DFT results

Formula  Space group  Case  expt.  Theory  Remark  Result
SiO2  C2, No. 5  selenium at the silicon position (site 4 of 4), dopant: Se, 25%  undoped SiO2 (phase not stated): band gap 9.0 eV (indirect)  HSE  -  theoretical largest energy gap near the Fermi level 5.950 eV; theoretical highest occupied to lowest unoccupied eigenvalue gap 5.950 eV
RbTlS  C2/m, No. 12  neutral thallium on the sulfur site, calculated in a cell of 36 atoms  -  GGA-PBEsol  doubtful: it relaxed to a cell whose proportions differ from the given one's by over 8%  theoretical largest energy gap near the Fermi level 0.687 eV; theoretical highest occupied to lowest unoccupied eigenvalue gap 0.091 eV
In4Ga2P5As  Pm  neutral Ga-on-In antisite (site 2 of 4), 24-atom cell  -  GW (G₀W₀@r2SCAN)  -  theoretical largest energy gap near the Fermi level 1.266 eV; theoretical highest occupied to lowest unoccupied eigenvalue gap 1.266 eV
BaCu2O2  I41/amd  As substituting for O, 1 in 12  -  DD-r2SCANH  doubtful  theoretical largest energy gap near the Fermi level 1.452 eV
tetragonal PbTiO3  P4mm, No. 99  platinum at the lead position, 1/6 substitution  -  HSE  -  theoretical largest energy gap near the Fermi level 3.305 eV; theoretical highest occupied to lowest unoccupied eigenvalue gap 3.305 eV
CuAlS2  P-4m2  -  CuAlS2 (chalcopyrite, I-42d): band gap 3.5 eV (298 K)  r2SCAN0  -  theoretical largest energy gap near the Fermi level 3.797 eV; theoretical highest occupied to lowest unoccupied eigenvalue gap 3.797 eV
wurtz-stannite Cu2CdSiS4  -  antimony at the silicon position, 1/4 substitution  undoped Cu2CdSiS4 (wurtz-stannite, Pmn21): band gap 2.45 eV (300 K, indirect)  HSE  -  theoretical largest energy gap near the Fermi level 0.770 eV; theoretical highest occupied to lowest unoccupied eigenvalue gap 0.598 eV; total magnetization of the cell 1 Bohr magnetons; maximum site-projected spin moment 0.183 Bohr magnetons
RbK5P2  P3m1, No. 156  tellurium at the phosphorus position (next to 8 K and 3 Rb), 1/6 substitution  -  mTASK  -  theoretical largest energy gap near the Fermi level 1.978 eV; theoretical highest occupied to lowest unoccupied eigenvalue gap 0.000 eV
Cd3HgS2Te2  Amm2, No. 38  bismuth at the mercury position, 1/4 substitution  -  GGA-PBEsol  -  theoretical largest energy gap near the Fermi level 0.503 eV; theoretical highest occupied to lowest unoccupied eigenvalue gap 0.000 eV
CdI2-type NiO2  -  cobalt at the nickel position, 1/9 substitution  -  DD-r2SCANH  -  theoretical largest energy gap near the Fermi level 1.821 eV; theoretical highest occupied to lowest unoccupied eigenvalue gap 1.821 eV; total magnetization of the cell 1 Bohr magnetons; maximum site-projected spin moment 0.967 Bohr magnetons
Ca2VO3  C2/m, No. 12  neutral missing oxygen atom (next to 3 Ca and 3 V), calculated in a cell of 48 atoms  -  DD-RSH-CAM  -  theoretical largest energy gap near the Fermi level 3.076 eV; theoretical highest occupied to lowest unoccupied eigenvalue gap 3.076 eV; total magnetization of the cell 0.000 Bohr magnetons; maximum site-projected spin moment 2.451 Bohr magnetons
KVS2O8  R-3, No. 148  neutral interstitial sulfur, calculated in a cell of 36 atoms  -  HSE  doubtful  theoretical largest energy gap near the Fermi level 1.790 eV
K2LiSb  Cmcm, No. 63  zinc at the lithium position, 1/8 substitution  -  HSE  doubtful: the moment doesn't fit the electron count, so bands are partly filled on this k-mesh  theoretical largest energy gap near the Fermi level 1.210 eV; theoretical highest occupied to lowest unoccupied eigenvalue gap 0.000 eV; total magnetization of the cell 0.500 Bohr magnetons; maximum site-projected spin moment 0.043 Bohr magnetons
TlSnBr3  R3c  -  -  RS-DDH  -  theoretical largest energy gap near the Fermi level 2.158 eV; theoretical highest occupied to lowest unoccupied eigenvalue gap 2.158 eV
InGaAlSb3  P3m1, No. 156  lead at the indium position (site 1 of 2), 1/6 substitution  -  HSE  -  theoretical largest energy gap near the Fermi level 0.298 eV; theoretical highest occupied to lowest unoccupied eigenvalue gap 0.000 eV
Rb2KAg3Sb2  R-3m, No. 166  neutral rubidium on the potassium site, calculated in a cell of 32 atoms  -  r2SCANh  -  theoretical largest energy gap near the Fermi level 1.933 eV; theoretical highest occupied to lowest unoccupied eigenvalue gap 1.933 eV
2H-YCuO2  P63/mmc, No. 194  cerium at the yttrium position, 1/8 substitution  undoped YCuO2 (phase not stated): optical gap 3.5 eV  HSE12  doubtful  theoretical largest energy gap near the Fermi level 2.928 eV
LiFeO3  R-3, No. 148  neutral interstitial hydrogen atom, calculated in a cell of 40 atoms  -  LAK  -  theoretical largest energy gap near the Fermi level 0.981 eV; theoretical highest occupied to lowest unoccupied eigenvalue gap 0.378 eV
Cd3Zn3S4Te2  Cm  neutral Zn vacancy (site 1 of 3), 36-atom cell  -  HSE  doubtful  theoretical largest energy gap near the Fermi level 0.968 eV; theoretical highest occupied to lowest unoccupied eigenvalue gap 0.968 eV
Cd5HgSe4Te2  Cm  neutral Te vacancy (next to 3 Cd and 1 Hg), 36-atom cell  -  HSE  -  theoretical largest energy gap near the Fermi level 1.464 eV; theoretical highest occupied to lowest unoccupied eigenvalue gap 1.464 eV
WMo2Se2Te4  P-6m2, No. 187  neutral interstitial hydrogen atom, calculated in a cell of 36 atoms  -  HSE  -  theoretical largest energy gap near the Fermi level 0.705 eV; theoretical highest occupied to lowest unoccupied eigenvalue gap 0.000 eV; maximum site-projected spin moment 0.533 Bohr magnetons
Mg2TaN3  C2/m, No. 12  molybdenum at the tantalum position, 1/6 substitution  -  r2SCAN+D3(BJ)-ATM  -  theoretical largest energy gap near the Fermi level 1.006 eV; theoretical highest occupied to lowest unoccupied eigenvalue gap 0.089 eV
wurtzite BP  -  silicon at the phosphorus position, 1/18 substitution  undoped BP (F-43m): band gap 2.0 eV (300 K)  r²SCAN  -  theoretical largest energy gap near the Fermi level 1.006 eV; theoretical highest occupied to lowest unoccupied eigenvalue gap 0.000 eV
In2Al5As7  Cm, No. 8  -  -  vdW-DF-cx  -  theoretical largest energy gap near the Fermi level 1.152 eV; theoretical highest occupied to lowest unoccupied eigenvalue gap 1.152 eV
SrAlVO5  C2/c  neutral Sr vacancy, 32-atom cell  -  HSE  -  theoretical largest energy gap near the Fermi level 1.958 eV; theoretical highest occupied to lowest unoccupied eigenvalue gap 0.000 eV; total magnetization of the cell 2 Bohr magnetons; maximum site-projected spin moment 0.775 Bohr magnetons
MgBi2O6  P42/mnm  -  band gap 1.66 eV (trirutile, powder, UV-Vis diffuse reflectance)  HSEsol  -  theoretical largest energy gap near the Fermi level 1.323 eV; theoretical highest occupied to lowest unoccupied eigenvalue gap 1.323 eV
alpha-PbO  P4/nmm  Ir substituting for Pb, 1 in 16  undoped PbO (tetragonal, P4/nmm): band gap 1.9 eV (indirect)  r²SCAN  -  theoretical largest energy gap near the Fermi level 0.569 eV; theoretical highest occupied to lowest unoccupied eigenvalue gap 0.569 eV
Cd2Ge2P3As  C2, No. 5  -  -  mBJ  -  theoretical largest energy gap near the Fermi level 1.439 eV; theoretical highest occupied to lowest unoccupied eigenvalue gap 1.439 eV
Ag3PSe4  Pmn21, No. 31  gold at the silver position (site 1 of 2), dopant: Au, 16.7%  -  r²SCAN  -  theoretical largest energy gap near the Fermi level 0.657 eV; theoretical highest occupied to lowest unoccupied eigenvalue gap 0.657 eV
Pb7SeTe6  I4/mmm, No. 139  neutral missing tellurium atom (site 3 of 3), calculated in a cell of 28 atoms  -  r2SCAN+rVV10  -  theoretical largest energy gap near the Fermi level 0.411 eV; theoretical highest occupied to lowest unoccupied eigenvalue gap 0.411 eV
Nb2O5  P-1  -  Nb2O5 (phase not stated): band gap 3.4 eV (n-type)  HSE  -  theoretical largest energy gap near the Fermi level 3.855 eV; theoretical highest occupied to lowest unoccupied eigenvalue gap 3.855 eV
SnGeSi2O8  Pm, No. 6  nitrogen at the oxygen position (site 2 of 8), dopant: N, 6.25%  -  r²SCAN  -  theoretical largest energy gap near the Fermi level 1.685 eV; theoretical highest occupied to lowest unoccupied eigenvalue gap 1.685 eV